Simulation summary

Crystal, Space group, Case, experiment, Functional, Result
BiCrO3, #161, -, "BiCrO3 (C2/c): saturation moment per atom 0.01 μB (in a saturating field, approximate weak net moment of antiferromagnet, below 120 K); BiCrO3 (monoclinic distorted perovskite, C2/c): ordered moment 2.55 μB (powder, for Cr, neutron diffraction)", r²SCAN, maximum local moment m_max 2.36 Bohr magnetons; spontaneous magnetization 0.00 T; E(lowest non-FM order) − E(FM) -24 meV per magnetic atom
InAlSi2Se4S2, #1, -, -, HSE06 with spin-orbit coupling, offset of the lowest direct bandgap above the fundamental bandgap (HSE06 hybrid functional with spin–orbit interaction) 0.17 eV; HSE06 band gap reduction due to spin-orbit coupling 0.03 eV
ScCu2Al, Fm-3m, -, -, r²SCAN, spin polarization of the current (negative for minority spin) 0.00 %; lowest Drude plasma frequency in any crystal direction 5.24 eV; ω_p (maximum over directions) 5.24 eV; resistivity scaling figure of merit ρ_0 × λ 12.3 10⁻¹⁶ Ω m²; (ρλ)_min (best transport axis) 12.3 10⁻¹⁶ Ω m²; (ρλ)_max (worst axis) 12.3 10⁻¹⁶ Ω m²
YFe11Ge, #129, -, -, r²SCAN, V/N 13.5 Å3/atom
LiCuO2, #15, -, -, r2SCAN+U, K_0 86 GPa
Sc9GaN9, #123, -, -, r²SCAN, modulus of rigidity (G) 141 GPa; modulus of elasticity in tension 336 GPa
(0001) Ni8Al2O11 surface, #164, -, -, r2SCAN+U, VBM depth below vacuum 4.13 eV
Sr2CoMnSi2O10, #14, -, -, r²SCAN, surface oxygen vacancy formation energy 0.54 eV
Pb7PdAl16Se16S16, C2, -, -, HSEsol, formation energy -0.97 eV/atom
SrLaGaO4, #107, -, -, r²SCAN, formation energy -2.99 eV/atom
YZr5N8, #82, rich: N, -, r²SCAN, E_surf for the lowest-energy termination of the most easily formed face in the N-rich limit 1.44 J/m²
(102) Bi4O4Se3 surface, #38, -, -, r2SCAN+rVV10, surface energy 0.59 J/m²